Calculated properties

At the DFT-PBEsol level, CaBiS₂Cl in C2/m, #12 (remark: without LO-TO splitting) shows a highest optical phonon frequency at Γ of 299 cm^-1.

According to SCAN+rVV10, AlIn3Sb4 in P-43m has a formation enthalpy of -0.15 eV/atom.

At the DFT (r2SCAN) level, ordered Pd₂Ge₀.₅Si₀.₅ in P4/mmm, #123 shows a formation enthalpy of -0.54 eV/atom.

According to PBEsol on HSE06 bands + spin-orbit coupling, half-Heusler LiCdP in F-43m has an isotropically averaged electron mobility μe at 300 K of 1228 cm²/(V s) and a directionally averaged hole mobility at 300 K of 125.7 cm²/(V s).

At the SevenNet-0 (machine-learned potential) level, Mg₂ZnBN₃ in P6₃/mmc, #194 shows a cell volume per atom of 12.4 Å^3/atom.

At the DFT-PBEsol level, In₃GaSeS₃ in Pm, #6 ((001) in-plane biaxial strain of -3%) (remark: doubtful: it relaxed to a cell whose proportions differ from the given one's by over 8%) shows a min. optical phonon freq. at Γ (imag. as negative) of 43.09 cm^-1.

At the SevenNet-0 (machine-learned potential) level, CsAuMgTe2 in Cmme (+3% biaxial strain in the (010) plane) shows an E_strain of 3.807 meV per atom and an avg. in-plane stress (+ = tension) of 0.524 GPa.

According to rVV10, LuHTeSe in Pm has a min. optical phonon freq. at Γ (imag. as negative) of 34.53 cm^-1.

At the DFT (r2SCAN) level, Ga₂STe₂ in Cc, #9 shows an electron effective mass m* of 0.34 m_e.

At the DFT (r2SCAN) level, BaMgAlSn₂ in I4̄m2, #119 (+2.25% shear deformation between [001] and [100]) (remark: without LO-TO splitting) shows a highest optical phonon frequency at Γ of 245 cm^-1.

At the DFT (r2SCAN) level, SrAuP in P63/mmc (remark: without LO-TO splitting) shows a highest optical phonon frequency at Γ of 207 cm^-1.

According to hybrid DFT (HSE06), Au₃Ag in Pmm2, #25 (4.5 GPa) has a density of states N(E) averaged over approximately EF ± 0.2 eV of 0.262 states/eV per atom and a mean Fermi velocity ⟨vF⟩ of 13.33 10⁵ m/s.

At the optB88-vdW level, rhombohedral graphite (C) in R-3m (at 1 GPa) shows a cell volume per atom of 8.5 Å^3/atom. As measured, C (R-3m) at ambient pressure has a volume of 8.74 Å³/atom (diffraction).

At the SevenNet-0 (machine-learned potential) level, ordered AlSb₀.₆As₀.₄ in Cm, #8 ((001) in-plane biaxial strain of +1.5%) shows a min. optical phonon freq. at Γ (imag. as negative) of 64.80 cm^-1.

At the evGW0@r2SCAN level, CuCd2GaSe4 in I-42m shows a calculated smallest direct gap of 0.808 eV.

At the DFT (r2SCAN) level, ordered Ge₀.₅Si₅.₅C in R3m, #160 (-1.6% axial strain in the [0001] direction) shows a lattice constant a of 3.665 angstrom, a c of 62.42 angstrom, a ρ_calc of 2.783 g/cm3, a mean nearest-neighbour distance of 2.161 angstrom, a shortest Ge nearest-neighbour distance of 2.295 angstrom and a distance from Ge to its farthest first-shell neighbor of 2.347 angstrom.

At the DFT (r2SCAN) level, MgCd₃S₃Te in Pmn2₁, #31 (lattice fixed to that of MgHg₃S₃Te) shows a min. optical phonon freq. at Γ (imag. as negative) of 37.15 cm^-1.

At the AM05 level, Al₂Ga₂N₃P in Cm, #8 (remark: doubtful: it includes the strain energy of another functional's geometry) shows an energy of mixing ΔE_mix (reference states: Ga₄N₃P and Al₄N₃P, both in space group Cm) of -30.14 meV per atom.

At the OFR2 level, BaPdAlSi2 in I4mm shows a cell volume per atom of 20.4 Å^3/atom.

According to PET-OMat-S (machine-learned potential), RbNaO in R-3m has an elastic stiffness constant C44 of 4.60 GPa and a Poisson's ratio from the Hill-averaged bulk and shear moduli of 0.282.

According to DFT-PBEsol, Rb2ZnI3Cl in Immm has an electron effective mass m* of 0.43 m_e.

At the DFT (r2SCAN) level, Mg₄Se₃O₅ in R3, #146 shows a cell volume per atom of 13.9 Å^3/atom.

At the DFT-PBEsol level, Mg₂HfZrN₄ in P2/m, #10 shows a formation enthalpy of -1.52 eV/atom.

At the DFT-PBEsol level, Be₃ZnSe₃Te in Pm, #6 (remark: without LO-TO splitting) shows a highest optical phonon frequency at Γ of 515 cm^-1.